First-principles data

| Formula | Space group | Case | Method | Remark | Result | observed |
|---|---|---|---|---|---|---|
| Al₂CNOSc | R3̄m, #166 | +3% uniaxial deformation along [112̄0], cell otherwise fixed | SevenNet-l3i5+D3(BJ) (machine-learned potential) | - | strain energy 9.871 meV per atom; tension-positive uniaxial stress 9.350 GPa | - |
| Al₅AsP₂Sb₂ | I4̄m2, #119 | - | DFT (LDA) | - | heat of formation -0.3 eV/atom | - |
| ordered Mg₀.₅Zn₀.₅S | P3m1, #156 | +2.4% (0001) biaxial strain | PBEsol on HSE06 bands + spin-orbit coupling | - | electron mobility averaged over all directions at 300 K 238.5 cm²/(V s); average electron mobility in the strained plane at 300 K 255.6 cm²/(V s); electron drift mobility at 300 K, perpendicular to the strain plane 204.4 cm²/(V s); one-third of the trace of the hole mobility tensor at 300 K 26.99 cm²/(V s); average hole mobility in the strained plane at 300 K 15.53 cm²/(V s); component of the hole mobility tensor normal to the strained plane at 300 K 49.92 cm²/(V s) | - |
| infinite-layer CaCuO₂ | - | +2% (100) biaxial strain | DFT-PBEsol | - | DOS near E_F (about ±0.2 eV) 0.178 states/eV per atom; mean Fermi velocity ⟨v_F⟩ 6.664 10⁵ m/s; strain energy 5.912 meV per atom; mean in-plane stress σ_∥ (positive = tensile) 4.252 GPa | - |
| CGeNbTi | P6₃mc, #186 | - | DFT (r2SCAN) | - | cell volume per atom 14 Å3/atom | - |
| In₄Sb₃Se | Pmm2, #25 | - | DFT (r2SCAN) | - | cell volume per atom 28 Å3/atom | - |
| GeSi3 | P-3m1 | - | DFT (LDA) | without LO-TO splitting | highest-frequency Γ mode without LO–TO splitting 501 1/cm | Si0.75Ge0.25 (diamond-type random alloy, Fd-3m): highest zone-centre phonon 502 cm⁻¹ (film, 300 K, Raman scattering) |
| InSb | - | ε_[110] = +3.6%, uniaxial | DFT (LDA) | without LO-TO splitting | highest-frequency Γ mode without LO–TO splitting 177 1/cm | unstrained InSb (zinc blende, F-43m): highest zone-centre phonon 180 cm⁻¹ (Raman spectroscopy) |
| AlPtTi | P6₃/mmc, #194 | ε_[112̄0] = +2.4%, uniaxial | DFT (r2SCAN) | - | frequency of the lowest Γ-point optical mode (negative values denote imaginary frequencies) 86.31 1/cm | - |
| AsNb₃ | Pm3̄n, #223 | - | HSEsol | - | calculated VBM–CBM gap 0.0 eV | AsNb3 (Ti3P type, P42/n): band gap 0 eV (a metal, no gap) |
| Mg2ZnN2 | I4/mmm | -1.2% biaxial strain in the (100) plane | SevenNet-l3i5+D3(BJ) (machine-learned potential) | - | strain energy 3.378 meV per atom; mean in-plane stress σ_∥ (positive = tensile) -3.894 GPa | - |
| Co₃Fe₂Ge | P3̄m1, #164 | ε_[0001] = -3%, uniaxial | MACE-MPA-0 (machine-learned potential) | - | frequency of the lowest Γ-point optical mode (negative values denote imaginary frequencies) 142.4 1/cm | - |
| BeSSeTeZn₂ | Cm, #8 | - | DFT (r2SCAN) | - | calculated VBM–CBM gap 2.0 eV | - |
| orthorhombic perovskite KNbO₃ | - | - | r2SCAN+D3(BJ)-ATM | - | frequency of the lowest Γ-point optical mode (negative values denote imaginary frequencies) -48.79 1/cm; ε_∞ (isotropic average) 4.956; long-wavelength refractive index n_∞ averaged over polarisation directions 2.226 | electronic permittivity 4.5 (single crystal, at 1060 nm, square of refractive index at 1.06 um), refractive index 2.33 (at 633 nm) |
| AsIn₄PSb₂ | I4̄2m, #121 | - | DFT (r2SCAN) | - | cell volume per atom 31 Å3/atom | - |
| Hf₄PdPt | P4/mmm, #123 | - | HISS | - | DOS near E_F (about ±0.2 eV) 0.444 states/eV per atom | - |